Ag₂HgSiSeS₃ (Pc, #7) | r2SCAN+rVV10 | crystal density 5.67 g cm⁻³ | decomposition energy ΔE_d (compound minus competing phases) 29 meV atom⁻¹ | E_coh per atom 3.36 eV per atom
stannite Cu2ZnSiTe4 (I-42m) | DD-r2SCANH with spin-orbit coupling | bandgap difference (lowest direct − fundamental, DD-r2SCANH) 0.05 eV
Dy₂MgTiO₆ (P2₁/c, #14) | DFT-HSE06 (remark: 4f levels left out) | theoretical bandgap energy 5.0 eV
ordered Mg₀.₅Hg₀.₂₅Zn₀.₂₅Te₀.₀₆₂₅S₀.₉₃₇₅ (Cm, #8), (311) face | DFT-r2SCAN | surface energy σ 0.5 J/m2
In₂Se₅ (C2/m, #12) | r2SCAN+rVV10 | mean atomic volume 27 A^3/atom
Cu₃AsS₄ (P4̄3m, #215) | DFT-HSE06 | theoretical direct band gap 1.18 eV | theoretical band gap including spin-orbit coupling 1.14 eV; vs measured: Cu3AsS4 (Pmn21): smallest direct gap = 1.44 eV (optical and photocurrent spectra); Cu3AsS4 (phase not stated): band gap = 1.24 eV (298 K)
Ca₇PtSn₄Se₁₆ (P1̄, #2) | HSEsol | net magnetic moment μ 0.0 Bohr magnetons per atom
Y₂Sc₂O (P4/mmm, #123) | DFT-r2SCAN | mean atomic volume 22 A^3/atom
BiScO4 (P2/c) | r2SCAN+rVV10 | interband spacing to the next-higher band at the electron band edge 1.57 eV | minimum energy spacing between the highest and second-highest valence bands near the band edge 0.00 eV | lowest hole effective mass in any crystal direction 1.86 m₀ | highest hole effective mass in any crystal direction 5.14 m₀ | magnitude of the exchange splitting of the valence band edge 0.00 eV | VB1–VB2 splitting at the VBM 0.21 eV
HgTeO3 (P-1) | DFT-r2SCAN | relative mass loss Δm/m_0 for the first O₂ release step 2.1 %
Ag₂HgGeS₄ (Pc, #7) | DFT-r2SCAN | mean atomic volume 23 A^3/atom
wurtzite AlN (P63mc), Be on Al's site | r2SCAN, against HSE06's band edges | acceptor energy level E_A measured from the top of the valence band 1.28 eV | min(E_T − E_V, E_C − E_T) for the deepest defect level 1.28 eV | peak emission energy E_em of the defect 3.18 eV | classical capture barrier 2.24 eV
BiMg₂O₂(PO₄) (Cmcm, #63) | DFT-HSE06 | theoretical bandgap energy 5.1 eV
TlAgTi4(PO4)6 (R-3) | DFT-HSE06 | mean atomic volume 13 A^3/atom
Sc₄Bi₃Te (Pm3̄m, #221) | DFT-r2SCAN | ΔH_f -1.0 eV per atom
ordered Nb₃In₀.₅Al₀.₅ (Pm3̄, #200) | DFT-r2SCAN | average energy of a set of vacancies 2.11 eV
As₂O₃ (P2₁, #4), scheme: MBD-FI, parts: layers | HSE06+MBD-FI (on r2SCAN+D4's structures) | HSE06+MBD-FI exfoliation energy 11.22 meV Å⁻²
CuZn₃InS₅ (P1, #1) | DFT-HSE06 | theoretical direct band gap 2.22 eV
SrAu5 (P6/mmm), (20-21) surface | DFT-r2SCAN | surface energy σ 0.8 J/m2
MnNi9Ga2 (P4/mmm), (001) surface | DFT-r2SCAN | surface energy σ 2.1 J/m2
ordered Hf₀.₈₇₅Ti₀.₁₂₅O₂ (P2, #3) | DFT-r2SCAN | bulk modulus B 191 GPa
padmaite (BiPdSe) | DFT-r2SCAN | shear elastic modulus 31 GPa | Young's modulus (Y) 83 GPa
MnAl₃ (P6̄m2, #187), (202̄1) face | DFT-r2SCAN | surface energy σ 1.3 J/m2
CdBe₁₅Se₈S₈ (Fmm2, #42) | r2SCANh | theoretical bandgap energy 3.4 eV